Calculated properties

Task: estimate the DFT-r2SCAN result for CaCu2SiSe4 [I-42m] (remark: without LO-TO splitting).
Answer: top zone-centre optical mode 411 cm⁻¹

Q: What does DFT-r2SCAN give for Ba₃ZnTe₂O₉ [P3̄m1] (remark: has imaginary modes; without LO-TO splitting)?
A: The top zone-centre optical mode is 660 cm⁻¹.

Q: What does DFT-r2SCAN give for SrCa2CuF8 [P-1] (remark: without LO-TO splitting)?
A: The top zone-centre optical mode is 512 cm⁻¹.

Task: estimate the DFT-r2SCAN result for Ag₂RuF₈ [C2/m] (remark: without LO-TO splitting).
Answer: top zone-centre optical mode 642 cm⁻¹

Q: What does r²SCAN+U give for ZnSnVF6 [P-31c] (remark: without LO-TO splitting)?
A: The top zone-centre optical mode is 468 cm⁻¹.

Task: estimate the DFT-r2SCAN result for Cs₂SnGe₃O₉ [P6₃/m] (remark: without LO-TO splitting).
Answer: top zone-centre optical mode 939 cm⁻¹

Task: estimate the DFT-r2SCAN result for BaZn [Pm3̄m] (remark: without LO-TO splitting).
Answer: top zone-centre optical mode 100 cm⁻¹

Task: estimate the r²SCAN+rVV10 result for C4H6CuN8 [P21/c] (remark: without LO-TO splitting).
Answer: top zone-centre optical mode 3477 cm⁻¹

Q: What does DFT-r2SCAN give for ZnO₂ [Pa3̄] (remark: without LO-TO splitting)?
A: The top zone-centre optical mode is 882 cm⁻¹.

Task: estimate the r²SCAN+rVV10 result for Cs₂NaInCl₆ [Fm3̄m] (remark: without LO-TO splitting).
Answer: top zone-centre optical mode 298 cm⁻¹
As measured, it has a highest zone-centre phonon of 294.6 cm⁻¹ (single crystal, Raman spectroscopy).

Q: What does DFT-r2SCAN give for BaCuSi₂O₆ [I4/mmm] (remark: has imaginary modes; without LO-TO splitting)?
A: The top zone-centre optical mode is 1099 cm⁻¹.

Task: estimate the r²SCAN+rVV10 result for SrMgBiF [P4/nmm] (remark: without LO-TO splitting).
Answer: top zone-centre optical mode 286 cm⁻¹

Task: estimate the DFT-r2SCAN result for CoB [Pnma] (remark: without LO-TO splitting).
Answer: top zone-centre optical mode 735 cm⁻¹

Task: estimate the DFT-r2SCAN result for LiPdAlF₆ [P3̄1c] (remark: without LO-TO splitting).
Answer: top zone-centre optical mode 698 cm⁻¹

Task: estimate the r²SCAN+rVV10 result for SrCuInSe₃ [P2₁/m] (remark: without LO-TO splitting).
Answer: top zone-centre optical mode 204 cm⁻¹

Q: What does DFT-r2SCAN give for Na3ReO5 [P3121] (remark: without LO-TO splitting)?
A: The top zone-centre optical mode is 893 cm⁻¹.

Q: What does DFT-r2SCAN give for Y₂O₂Se [P6₃/mmc] (remark: without LO-TO splitting)?
A: The top zone-centre optical mode is 568 cm⁻¹.

Task: estimate the r²SCAN+rVV10 result for Cr(N₂H₅)₂(SO₄)₂ [P1̄] (remark: without LO-TO splitting).
Answer: top zone-centre optical mode 3421 cm⁻¹

Q: What does r²SCAN+rVV10 give for La₃In₅S₁₂ [Ia3̄d] (remark: without LO-TO splitting)?
A: The top zone-centre optical mode is 374 cm⁻¹.

Task: estimate the DFT-r2SCAN result for Li₃SmSb₂ [P3̄m1] (remark: without LO-TO splitting).
Answer: top zone-centre optical mode 387 cm⁻¹

Q: What does DFT-r2SCAN give for Sr₂SnO(PO₄)₂ [C2/c] (remark: without LO-TO splitting)?
A: The top zone-centre optical mode is 1136 cm⁻¹.

Task: estimate the PBEsol+U result for ScSnMoO₆ [P4₂nm] (remark: without LO-TO splitting).
Answer: top zone-centre optical mode 775 cm⁻¹

Q: What does r²SCAN+rVV10 give for Rb₂PtS₂ [Immm] (remark: without LO-TO splitting)?
A: The top zone-centre optical mode is 353 cm⁻¹.

Q: What does r²SCAN+rVV10 give for Cs₃GaSe₃ [P2₁/c] (remark: without LO-TO splitting)?
A: The top zone-centre optical mode is 257 cm⁻¹.